Q: What does HSE06+D3 give for B2 RhGa in Pm-3m?
A: The volume is 13.0 Å³/atom.
In the lab, it shows a volume of 13.55 Å³/atom (diffraction).

Task: estimate the rVV10 result for half-Heusler CoHfSb in F-43m, #216.
Answer: a-axis length 6.110 angstrom
As measured, CoHfSb (F-43m) has a = 6.04 Å.

Q: What does SCAN give for NaCeP2Se6 in P21/c (remark: in its own antiferromagnetic order)?
A: The magnetic moment per atom is 0.00 Bohr magnetons per atom.

Task: estimate the MACE-MPA-0 (a learned potential that was trained on PBE), at its own relaxed structure and not DFT's result for Rh2TiSn in I4/mmm.
Answer: volume 15.7 Å³/atom

Task: estimate the rVV10 result for gamma-Ni$_{31}$Si$_{12}$.
Answer: volume 11.2 Å³/atom
In experiments on it, the volume is 11.01 Å³/atom (diffraction).

Q: What does r2SCAN-L give for Cu$_{2}$Mg in Fd-3m, #227?
A: The volume is 14.2 Å³/atom.
In the lab, it shows a volume of 14.42 Å³/atom (diffraction).

Task: estimate the vdW-DF3-opt2 result for TiRh3 in Pm-3m.
Answer: longitudinal sound speed c$_{l}$ 6.36 km s⁻¹, transverse sound velocity v$_{t}$ 3.59 km s⁻¹ and Debye temp. 489 K
Experimentally, TiRh3 (Pm-3m) has a Debye temperature of 526 K (calorimetric).

Q: What does vdW-DF-cx give for PdGd in Cmcm, #63?
A: The a-axis length is 3.719 angstrom, the length of lattice vector b is 10.561 angstrom and the c-axis lattice parameter is 4.512 angstrom.
Experiment gives it a = 3.736, b = 10.55, c = 4.548 Å (diffraction, on the paper's own axes).

Q: What does DFT (r2SCAN) give for double perovskite barium magnesium tungstate (on the r2SCAN+rVV10 structure)?
A: The ε$_{inf}$ is 4.24.

Q: What does r2SCAN+D4 give for pyrite-type silicon diphosphide in Pa-3, #205?
A: The volume is 15.4 Å³/atom.
Experimentally, it has a volume of 15.36 Å³/atom (diffraction).

Task: estimate the B3LYP result for orthorhombic zinc monoarsenide.
Answer: theoretical smallest valence-to-conduction band separation at the same k-point 1.40 eV

Task: estimate the optB88-vdW result for Cu$_{2}$CeSi$_{2}$ in I4/mmm, #139.
Answer: ΔH$_{f}$ -0.53 eV per atom

Q: What does r2SCAN+D4 give for AlSc$_{2}$ in P6$_{3}$/mmc, #194?
A: The volume is 21.1 Å³/atom.

Task: estimate the revPBE result for CeB6 in Pm-3m.
Answer: a-axis length 4.140 angstrom
Experimentally, CeB6 (Pm-3m) has a = 4.141 Å (cubic hexaboride).

Q: What does r2SCAN+rVV10 give for Co$_{2}$Sr$_{2}$O$_{5}$ in Ima2, #46?
A: The μ$_{spin}$(Co) is 2.70 Bohr magnetons and the μ$_{spin}$(O) is 0.30 Bohr magnetons.
Experiment gives Co2Sr2O5 (Ima2) an ordered moment of 3.12 μB (for Co, give or take 0.13, the larger of two, on the octahedral site, at 10 K, by neutron diffraction, on a powder).

Q: What does r2SCAN+D3 give for L12 Pt$_{3}$Fe in Pm-3m, #221?
A: The μ$_{spin}$(Fe) is 3.59 Bohr magnetons and the μ$_{spin}$(Pt) is 0.16 Bohr magnetons.
As measured, Pt3Fe (Pm-3m) has an ordered moment of 3.3 μB (for Fe, neutron diffraction).